In experiments on BaZrO3 (Pm-3m), the highest zone-centre phonon is 516 cm⁻¹ (cubic perovskite, single crystal, infrared reflectivity with Kramers-Kronig analysis). cubic BaZrO3 was studied in PET-OMAD-S (machine-learned potential) (remark: without LO-TO splitting), where its maximum zone-center phonon frequency (no LO-TO splitting) equals 484 cm^-1.
Within SevenNet-l3i5 (machine-learned potential), MgAlSi in P4/nmm (remark: without LO-TO splitting) is found to have a maximum zone-center phonon frequency (no LO-TO splitting) of 231 cm^-1.
Within SevenNet-l3i5 (machine-learned potential), MnFeCo3Ni3 in P4mm (remark: without LO-TO splitting) is found to have a maximum zone-center phonon frequency (no LO-TO splitting) of 257 cm^-1.
B2Te5 in I4/m was studied in PET-MAD-S 1.6 (machine-learned potential) (remark: without LO-TO splitting), where its maximum zone-center phonon frequency (no LO-TO splitting) equals 612 cm^-1.
HfZn in Pm-3m was studied in DFT (r2SCAN) (remark: without LO-TO splitting), where its maximum zone-center phonon frequency (no LO-TO splitting) equals 168 cm^-1.
InAlPAs in R3m (-1.5% biaxial strain in the (0001) plane) was studied in DFT-PBEsol (remark: without LO-TO splitting), where its maximum zone-center phonon frequency (no LO-TO splitting) equals 394 cm^-1.
In2Ga3AlP6 in P3m1 was studied in GFN1-xTB (tight binding) (remark: without LO-TO splitting), where its maximum zone-center phonon frequency (no LO-TO splitting) equals 385 cm^-1.
As measured, NiSi (Pnma) has a highest zone-centre phonon of 398 cm⁻¹ (film, Raman scattering at room temperature). MnP-type NiSi in Pnma (+1% biaxial strain in the (001) plane) was studied in PET-OMat-S (machine-learned potential) (remark: without LO-TO splitting), where its maximum zone-center phonon frequency (no LO-TO splitting) equals 400 cm^-1.